DFT results

At the PET-MAD-S 1.6 (machine-learned potential) level, HfZr2NbN4 (hafnium zirconium niobium nitride) (space group Cmmm) shows an enthalpy of formation of -1.75 eV/atom. According to DFT (PBE), beta-ZrMo2O8 ((010) in-plane biaxial strain of +3%) has an a-axis lattice constant of 11.78 angstrom, a lattice constant b of 7.812 angstrom, a c-axis length of 7.783 angstrom, a ρ_calc of 4.516 g/cm³, an average nearest-neighbor distance ⟨dNN⟩ of 1.844 angstrom and a d_min(O–first shell) of 1.685 angstrom. In the lab, ZrMo2O8 (C2/c) shows a = 11.433, b = 7.935, c = 7.46 Å (single crystal, single-crystal diffraction, on the paper's own axes). In the lab, unstrained ZrMo2O8 (monoclinic, C2/c) shows a density of 4.771 g/cm³ (powder, X-ray density, X-ray diffraction). At the PBE+D3 level, S3 Sb2 (space group R-3m) shows a volume of 24.4 Å³ per atom. In experiments on S3 Sb2 (Pnma), the volume is 24.38 Å³/atom (293 K, diffraction). At the DFT (PBEsol) level, Ba1 C1 Cl1 N1 S1 (space group P21/m) (uniaxial strain ε = -1.5% along [010]) shows a volume of 22.1 Å³ per atom. In experiments on unstrained Ba1 C1 Cl1 N1 S1 (P21/m), the volume is 23.32 Å³/atom (diffraction). According to rSCAN, intermetallic CoFe (space group Cmmm) has a density of electronic states g(E) within roughly 0.2 eV on either side of the Fermi level of 0.517 states/eV per atom, a mean magnitude of the group velocity on the Fermi surface of 5.393 10⁵ m/s, a DOS spin polarization near EF of -49.12 %, a maximum atom-resolved spin moment of 2.801 μ_B and an energy per atom referenced to the Pmm2 structure of -0.95 meV per atom. When CoFe (CuZn type, Pm-3m) is measured, the ordered moment is 3 μB (for Fe, ordered state). At the DFT (PBE) level, Au2Si (gold silicide) (space group P63/mmc) shows a computed band gap Eg of 0.00 eV. According to BLYP, B2 YIr (remark: doubtful: the k-mesh, or the interpolation on it, may be too coarse) has a density of electronic states g(E) within roughly 0.2 eV on either side of the Fermi level of 0.271 states/eV per atom and a mean magnitude of the group velocity on the Fermi surface of 2.286 10⁵ m/s. According to DFT (PBEsol), In3GaN4 (indium gallium nitride) (space group P-43m) ((001) in-plane biaxial strain of +1.5%) has an E_strained − E_unstrained of 2.825 meV per atom and a half-trace of the in-plane stress tensor (compression negative) of 2.195 GPa. According to PET-OMat-S (machine-learned potential), GaInZr2N4 (gallium indium zirconium nitride) (space group Cmmm) has a frequency of the lowest Γ-point optical mode (negative values denote imaginary frequencies) of 78.57 cm⁻¹. According to r²SCAN+rVV10, Bi3 Ge1 Sb1 Te7 (space group P3m1) (biaxially strained by +2.4% in the (0001) plane, cell otherwise fixed) has an average nearest-neighbor distance ⟨dNN⟩ of 3.081 angstrom, a d_min(Te–first shell) of 3.039 angstrom and a d_max from Te to its first coordination shell of 3.294 angstrom. At the r²SCAN+rVV10 level, C3 Ge2 (space group R3m) ((0001) in-plane biaxial strain of -0.75%) shows an out-of-plane strain normal to (0001) of -0.031 %. According to DFT (PBE), Mg5ZnO6 (magnesium zinc oxide) (space group C2/m) ((001) in-plane biaxial strain of -2%) has a volume of 9.4 Å³ per atom. At the PET-OMat-S (machine-learned potential) level, Ge1 Pd1 Pt1 Si1 (space group Pmn21) shows an enthalpy of formation of -0.54 eV/atom. According to PBE+D3(BJ), trigonal Te has a volume of 32.8 Å³ per atom. In experiments on it, the volume is 34.00 Å³/atom (diffraction). At the r2SCAN meta-GGA level, SnC (tin carbide) (space group P63mc) (biaxially strained by +3% in the (0001) plane, cell otherwise fixed) shows a directionally averaged hole effective mass (harmonic mean) of 0.156 m₀ and a half-trace of the in-plane stress tensor (compression negative) of 9.242 GPa. At the r2SCAN meta-GGA level, PtSn4 (space group Ccce) (+1% biaxial strain in the (001) plane) (remark: doubtful) shows an E_strained − E_unstrained of 1.846 meV per atom.